{"formula": "βII-Li₃VO₄", "case": "uniaxially strained by -1.6% along [010]", "xc": "PBE", "lattice constant a [Å]": 6.383, "lattice constant b [Å]": 5.385, "lattice constant c [Å]": 5.023, "density [g/cm³]": 2.611, "mean distance to the nearest neighbour [Å]": 1.819, "shortest distance from V to its first shell of neighbours [Å]": 1.726, "experiment": "Li3VO4 (Pmn21): a = 6.336, b = 5.456, c = 4.96 Å (powder X-ray diffraction, on the paper's own axes)"}
{"formula": "InPS4", "sg": "I-4", "xc": "PBE", "lattice constant a [Å]": 5.849, "lattice constant c [Å]": 9.144, "density [g/cm³]": 2.910, "mean distance to the nearest neighbour [Å]": 2.137, "shortest distance from In to its first shell of neighbours [Å]": 2.524, "longest distance from In to its first shell of neighbours [Å]": 2.524, "experiment": "a = 5.6 Å (tetragonal), density = 3.177 g/cm³ (tetragonal, calculated from X-ray cell)"}
{"formula": "orthorhombic TiSi", "sg": "Cmmm, #65", "xc": "PBE", "lattice constant a [Å]": 3.642, "lattice constant b [Å]": 4.223, "lattice constant c [Å]": 3.802, "density [g/cm³]": 4.313, "mean distance to the nearest neighbour [Å]": 2.633, "experiment": "TiSi (Pnma): density = 4.32 g/cm³ (X-ray)"}
{"formula": "hexagonal Nb₂VN₃", "sg": "P6̄m2, #187", "xc": "LDA", "lattice constant a [Å]": 2.858, "lattice constant c [Å]": 8.291, "density [g/cm³]": 7.891, "mean distance to the nearest neighbour [Å]": 2.136, "shortest distance from V to its first shell of neighbours [Å]": 2.085, "longest distance from V to its first shell of neighbours [Å]": 2.085}
{"formula": "hexagonal MoTaTe₄", "sg": "P6̄m2, #187", "xc": "rev-vdW-DF2", "lattice constant a [Å]": 3.606, "lattice constant c [Å]": 13.89, "density [g/cm³]": 8.355, "mean distance to the nearest neighbour [Å]": 2.768}
{"formula": "tetragonal MnFe₆Pt", "sg": "P4/mmm, #123", "xc": "PBEsol", "lattice constant a [Å]": 4.037, "lattice constant c [Å]": 5.748, "density [g/cm³]": 10.37, "mean distance to the nearest neighbour [Å]": 2.457, "shortest distance from Mn to its first shell of neighbours [Å]": 2.522, "longest distance from Mn to its first shell of neighbours [Å]": 2.522}
{"formula": "rhombohedral ordered In₀.₆Al₀.₄P", "sg": "R3m, #160", "case": "+1.2% (0001) biaxial strain", "xc": "PBE", "lattice constant a [Å]": 4.130, "lattice constant c [Å]": 49.76, "density [g/cm³]": 3.750, "mean distance to the nearest neighbour [Å]": 2.466, "shortest distance from In to its first shell of neighbours [Å]": 2.551, "longest distance from In to its first shell of neighbours [Å]": 2.589}
{"formula": "tetragonal Ga₂AlP₃", "sg": "I4̄m2, #119", "xc": "PBEsol", "lattice constant a [Å]": 3.854, "lattice constant c [Å]": 16.33, "density [g/cm³]": 3.550, "mean distance to the nearest neighbour [Å]": 2.358, "shortest distance from P to its first shell of neighbours [Å]": 2.356, "longest distance from P to its first shell of neighbours [Å]": 2.362}